Calculated properties

r2SCAN meta-GGA run on CaMn2PAs (space group P3m1), (11-20) surface, 3.7 Å film finished: vacuum work function = 3.51 eV
DFT (PBE) run on ordered Sn0.5Ge0.25Si0.25O2 (space group C2, monoclinic) finished: crystallographic density D_x = 3.670 g/cm^3, mean NN distance = 1.748 Å, lattice parameter a = 7.410 Å, length of lattice vector b = 7.382 Å, unit cell dimension c = 7.712 Å, β angle of the conventional unit cell = 90.25 deg
PET-MAD-S 1.6 (machine-learned potential) run on ordered Ge0.5Si0.5O2 (space group P21, monoclinic), (001) facet, 7.0 Å thin film finished: surface energy γ = 1.70 J/m2
DFT (PBEsol) run on Al6As3PSb2 (space group C2, monoclinic) finished: crystallographic density D_x = 3.740 g/cm^3, mean NN distance = 2.474 Å, lattice parameter a = 5.808 Å, length of lattice vector b = 17.40 Å, unit cell dimension c = 5.808 Å, β angle of the conventional unit cell = 90.02 deg
DFT (PBEsol) run on NaC (space group I41/acd, tetragonal), (110) facet, 9.5 Å thin film finished: surface energy γ = 0.46 J/m2
HSE06 hybrid DFT run on BaSrHfTiO6 (space group F-43m), neutral Sr-on-Ba antisite, 40-atom cell finished: computed widest band gap in the vicinity of the Fermi level = 3.965 eV, computed energy of the lowest unoccupied state relative to the highest occupied state = 3.965 eV
HSE06 hybrid DFT run on ordered Ga0.2Al0.8P0.8As0.2 (space group R3m, rhombohedral), (11-20) facet, 3.9 Å thin film finished: electron affinity (EA) = 3.47 eV
r2SCAN meta-GGA run on L21 TiCo2Mn (remark: doubtful) finished: magnetic moment = 1.25 Bohr magnetons per atom
rev-vdW-DF2 run on SnPtS2Se2 (space group Pm) finished: formation enthalpy = -0.44 eV atom⁻¹
PET-OMat-S (machine-learned potential) run on quartz-type GeO2, neutral O-site vacancy (VO), Ge-rich case, periodic cell with 27 atoms finished: formation energy E_f = 0.70 eV
HSE06@PBE run on Cd3SeTe2 (space group P3m1, trigonal), (11-20) facet, 6.9 Å thin film finished: computed energy gap = 2.07 eV
DFT (PBEsol) run on Y2Sc2InN5 (space group I4/mmm, tetragonal), C-on-N substitution (CN) (next to 1 In, 4 Sc and 1 Y), 20% C substitution finished: lattice parameter a = 3.358 Å, unit cell dimension c = 23.18 Å, mean distance between the dopant and its 6 nearest neighbours = 2.349 Å, volume change per atom = 1.961 %
r2SCAN meta-GGA run on cubic Hf3N4 (space group I-43d, cubic), C-on-N substitution (CN), site fraction 1/16 (remark: doubtful: it includes the strain energy of another functional's geometry) finished: substitution energy E_sub = 3.64 eV
HSEsol run on ZnFe2HfO6 (space group R3, rhombohedral) finished: computed widest band gap in the vicinity of the Fermi level = 3.558 eV, computed energy of the lowest unoccupied state relative to the highest occupied state = 3.558 eV, largest atomic spin magnetic moment = 3.954 μ_B
DFT (PBEsol) run on SrSnSe2 (space group R-3m, rhombohedral), (11-20) facet, 6.6 Å thin film finished: electron affinity (EA) = 3.58 eV
DFT-LDA run on SnSi2Ge3 (space group P3m1, trigonal) (remark: doubtful) finished: D(E) averaged from about 0.2 eV below to about 0.2 eV above E_F = 0.039 states/eV per atom
r2SCAN+rVV10 run on ordered W0.75Mo0.25S0.25Se1.75 (space group P3m1, trigonal), neutral W-site vacancy (VW) (site 3 of 3), pure-element reservoirs, 36-atom supercell (remark: doubtful: it includes the strain energy of another functional's geometry) finished: formation energy E_f = 5.33 eV
DFT (PBEsol) run on AgCuAl2 (space group P4mm, tetragonal) finished: atomic volume = 14.9 Å^3/atom
DFT-LDA run on rock-salt KCl (space group Fm-3m) finished: atomic volume = 28.3 Å^3/atom; vs observed: volume = 31.15 Å³/atom (diffraction)
DFT (PBEsol) run on FeB-type TiSi (space group Pnma), (001) surface, 4.9 Å film finished: D(E) averaged from about 0.2 eV below to about 0.2 eV above E_F = 1.150 states/eV per atom
DFT (PBE) run on ZnCd3O4 (space group Pm-3m) finished: bulk modulus = 133 GPa
DFT (PBE) run on ordered Sn0.5Ge0.5Te (space group P4/mmm, tetragonal) finished: formation energy referenced to the Fm-3m phases of SnTe and GeTe = 33.46 meV per atom, G_VRH = 35.07 GPa, Young's modulus (Voigt–Reuss–Hill average) = 83.51 GPa
WC run on hexagonal close-packed Al, (10-10) facet, 19.7 Å thin film finished: D(E) averaged from about 0.4 eV below to about 0.4 eV above E_F = 0.415 states/eV per atom
DFT (PBE) run on MgSn2Pb2Se3Te2 (space group Cm, monoclinic) finished: crystallographic density D_x = 6.510 g/cm^3, mean NN distance = 2.916 Å, lattice parameter a = 13.73 Å, length of lattice vector b = 6.268 Å, unit cell dimension c = 9.721 Å, β angle of the conventional unit cell = 134.5 deg